Q: What does GFN1-xTB (tight binding) give for GeSi4 [R-3m] (-1.5% uniaxial strain along [1-100])?
A: The E(ε) − E(0) is 1.845 meV per atom and the stress along the uniaxial loading direction (positive for tension) is -1.765 GPa.

Task: estimate the HSE06 result for Bi2Sb2S3Te3 [R3m] (ε_biax = +1% in the (001) plane).
Answer: theoretical VBM–CBM gap 0.54 eV

Q: What does GLLB-SC give for MgCdZn2S4 [Pm]?
A: The m_h* (harmonic average over directions) is 0.565 m₀.

Q: What does LDA give for Mn2ZnTe3 [P-3m1]?
A: The volume is 20.9 Å³ per atom.

Task: estimate the PBE result for ScInN2 [R-3m] (remark: doubtful).
Answer: effective mass of electrons 0.21 m₀

Q: What does PET-OMat-S (machine-learned potential) give for BaScSiH [P-6m2]?
A: The volume is 22.7 Å³ per atom.

Task: estimate the MACE-MPA-0 (machine-learned potential) result for PdCr2RuP4 [P-3m1].
Answer: elastic constant C44 96.32 GPa

Task: estimate the MACE-MPA-0 (machine-learned potential) result for Rh6PtNi [P-6m2].
Answer: lowest zone-centre optic mode frequency (negative when imaginary) 93.08 cm⁻¹

Q: What does PBEsol+D3(BJ) give for InGa3S4 [P3m1] (+2% biaxial (0001) strain at constant perpendicular cell length)?
A: The theoretical direct band gap is 0.928 eV.

Q: What does PBE+U give for EuSc2PdSi3 [Pnma]?
A: The highest spin moment of any atom is 6.730 μ_B.

Q: What does PBEsol give for InBPSb [Pmm2]?
A: The lowest zone-centre optic mode frequency (negative when imaginary) is 51.47 cm⁻¹.

Q: What does PBE+U give for In2MnO5 [Cmc21]?
A: The E_f is -1.84 eV atom⁻¹.

Task: estimate the PBEsol result for Sr2TiSnO6 [I4/m] (+1.6% strain along [001], no Poisson relaxation).
Answer: average nearest-neighbor distance ⟨d_NN⟩ 2.103 Å, smallest first-neighbour distance of tin 2.056 Å and largest Sn–ligand distance in the first coordination shell 2.088 Å

Q: What does PBE give for Sr2HfRuO6 [P4/mcc] (+2.4% biaxial (001) strain at constant perpendicular cell length)?
A: The average nearest-neighbor distance ⟨d_NN⟩ is 2.177 Å, the smallest first-neighbour distance of ruthenium is 2.040 Å and the largest Ru–ligand distance in the first coordination shell is 2.047 Å.

Task: estimate the PBEsol result for TiMoC [P3m1].
Answer: DOS near E_F (about ±0.2 eV) 0.639 states/eV per atom and Fermi-surface average of v_F 2.066 10⁵ m/s

Q: What does MACE-MPA-0 (machine-learned potential) give for Cd2In3ScO8 [R-3m]?
A: The elastic constant C44 is 39.45 GPa.

Q: What does r2SCAN give for a sheet of WReS4 (-1% in-plane uniaxial strain perpendicular to the shortest lattice vector)?
A: The DOS near E_F (about ±0.2 eV) is 0.450 states/eV per atom.

Q: What does PET-MAD-S 1.6 (machine-learned potential) give for PtAs2 [Pa-3] (remark: without LO-TO splitting)?
A: The maximum zone-center phonon frequency (no LO-TO splitting) is 279 cm⁻¹.

Task: estimate the HSE06@PBE result for AlB5N6 [P-62m] (-3% uniaxial strain along [1-100]).
Answer: theoretical VBM–CBM gap 5.10 eV

Task: estimate the HSE06@PBE result for Li2SnN2 [P-3m1] (+1.5% strain along [0001], no Poisson relaxation).
Answer: theoretical VBM–CBM gap 3.00 eV

Task: estimate the r2SCAN result for BaPbHf2O6 [Cm].
Answer: volume 14.3 Å³ per atom

Q: What does PET-OMat-S (machine-learned potential) give for B2AlAsSb2 [P3m1] (remark: without LO-TO splitting)?
A: The maximum zone-center phonon frequency (no LO-TO splitting) is 598 cm⁻¹.

Q: What does PET-OMAD-S (machine-learned potential) give for SrHg2As2 [P-3m1]?
A: The lowest zone-centre optic mode frequency (negative when imaginary) is 40.63 cm⁻¹.

Q: What does PET-MAD-S 1.6 (machine-learned potential) give for Ba4Bi2PN [Amm2] (remark: without LO-TO splitting)?
A: The maximum zone-center phonon frequency (no LO-TO splitting) is 282 cm⁻¹.

When HfO2 (phase not stated) is measured, the formation enthalpy is -266 kcal/mol (298 K).
Q: What does revPBE give for anatase HfO2 [I41/amd] (remark: doubtful: it includes the strain energy of another functional's geometry)?
A: The E_f is -3.36 eV atom⁻¹.

Q: What does PBEsol give for TaHf2NbSi4 [Pmmm]?
A: The E_f is -0.43 eV atom⁻¹.

Q: What does PET-MAD-S 1.6 (machine-learned potential) give for CsScBr2Cl [P4/mmm] (ε_biax = +0.75% in the (110) plane)?
A: The volume is 30.6 Å³ per atom.

Q: What does Stillinger-Weber (force field) give for CdHgZnS3 [Imm2] (remark: without LO-TO splitting)?
A: The maximum zone-center phonon frequency (no LO-TO splitting) is 442 cm⁻¹.

Task: estimate the PBE result for AgAu3Cu2Sn2 [Pm] (ε_biax = +3% in the (001) plane).
Answer: lattice parameter along the a axis 5.673 Å, unit-cell edge length b 4.381 Å, c-axis length 6.276 Å, density 11.68 g/cm^3, average nearest-neighbor distance ⟨d_NN⟩ 2.731 Å and smallest first-neighbour distance of silver 2.775 Å

In experiments on unstrained Ba3SrTa2O9 (P63/mmc), the volume is 16.34 Å³/atom (diffraction).
Task: estimate the PBEsol result for Ba3SrTa2O9 [P-3m1] (ε_biax = -1% in the (11-20) plane).
Answer: volume 15.3 Å³ per atom

Task: estimate the PW91 result for PdNiGeSi [Pmn21].
Answer: DOS near E_F (about ±0.2 eV) 0.278 states/eV per atom

Q: What does PBE give for Ga2CS [P3m1]?
A: The theoretical direct band gap is 1.179 eV.